Simulation summary

GeSi3 [#148] (+0.5% [0001] uniaxial strain) was studied in GFN1-xTB (tight binding), where its volume equals 20.8 A^3/atom.
rhombohedral copper scandium oxide was studied in DFT-HSE06 (remark: doubtful: the cell isn't fully relaxed), where its magnetic moment equals 0.19 μ_B/atom.
TiSi3C4 [#160] was studied in LAK, where its electron band mass equals 0.81 m_e.
Within DFT-PBEsol, Mg4ZnSe5 [#160] is found to have an electron band mass of 0.16 m_e.
Within DFT-PBEsol, In2Al2PSb3 [#156] is found to have an elastic stiffness coefficient c33 of 106.5 GPa, an elastic stiffness coefficient c44 of 19.68 GPa, a ν_VRH of 0.304, a HV (empirical estimate) of 3.503 GPa, an aggregate compressional wave velocity VP of 4.143 km/s and a polycrystalline transverse sound velocity of 2.199 km/s.
Within HSEsol, MnCr2S4 (manganese thiochromite) [#2] (using the MnCr2Se4 cell parameters) (remark: doubtful) is found to have a largest local spin magnetic moment μ_spin of 4.601 μ_B. As measured, unstrained MnCr2S4 (Fd-3m) has an ordered moment of 4.7 μB (for Mn, at 4.2 K, by neutron diffraction).
Within DFT-r2SCAN, BaPdCdGa [#160] (-1% [0001] uniaxial strain) is found to have a volume of 26.4 A^3/atom.
Within DD-RSH-CAM, MgCd3SeTe3 [Pmm2] is found to have a computed lowest direct band-gap energy E_dir of 2.093 eV.